Simulation summary

Compound	Space group	Case	experimental value	Method	Remark	Result
orthorhombic iridium monosilicide	-	As atom occupying a Si lattice site (As_Si), 1-in-16 replacement	-	DFT-PBE	-	substitution energy E_sub 0.90 eV
Au4AsP5	Cm	-	-	DFT-PBEsol	-	mean atomic volume 19.0 Å3/atom
GeSi3O8	P-4	-	-	DFT-PBE	-	lattice parameter a 5.019 Å; lattice constant c 7.480 Å
TaTiCN(11-20) slab	R3m	6.1-Å-thick slab	-	DFT-PBEsol	-	density of states within about 0.2 eV of the Fermi energy 0.424 states/eV per atom
boron nitride	Fmm2	neutral N vacancy (V_N), calculated in a cell of 24 atoms	undoped BN (hexagonal, P63/mmc): band gap 6.0 eV	rev-vdW-DF2	doubtful: the moment doesn't fit the electron count, so bands are partly filled on this k-mesh	theoretical maximum gap around the Fermi energy 2.420 eV; theoretical occupied-unoccupied gap 0.000 eV
PtHfSe2Te2	-	neutral Te vacancy (V_Te) (next to 1 Hf and 2 Pt) in a sheet, 36-atom supercell, referenced to the pure elements	-	PET-OMat-S (machine-learned potential)	-	defect formation enthalpy ΔHf 1.19 eV
WTaO4(010) slab	Cmmm	7.1-Å-thick slab	-	DFT-PBE	doubtful	density of states within about 0.2 eV of the Fermi energy 0.417 states/eV per atom
hcp zinc(10-10) slab	-	11.3-Å-thick slab	-	DFT-PBEsol	-	mean distance to the closest neighbouring atom 2.586 Å; slab thickness between the outermost nuclei 9.274 Å; shortest interatomic distance 2.586 Å
L12 PtFe3	Pm-3m	-	ordered moment 2.7 μB (for Fe)	DFT (LDA)	-	density of states within about 0.4 eV of the Fermi energy 1.396 states/eV per atom; spin polarization ratio near the Fermi energy -8.57 %; largest atomic spin magnetic moment 2.340 Bohr magnetons
NiCoFe2	P4/mmm	neutral Ni-on-Co antisite defect (Ni_Co), 32-atom supercell, referenced to the pure elements	-	DFT-PBEsol	-	defect formation enthalpy ΔHf 0.25 eV
MoNbS4	Cm	2D form, 1 monolayer	-	optB88-vdW	-	E_vac − EF 6.23 eV
BaHCl	P4/nmm	(100) surface, 8.8 Å film	-	DFT-PBE	-	slab thickness between the outermost nuclei 6.700 Å; shortest interatomic distance 2.551 Å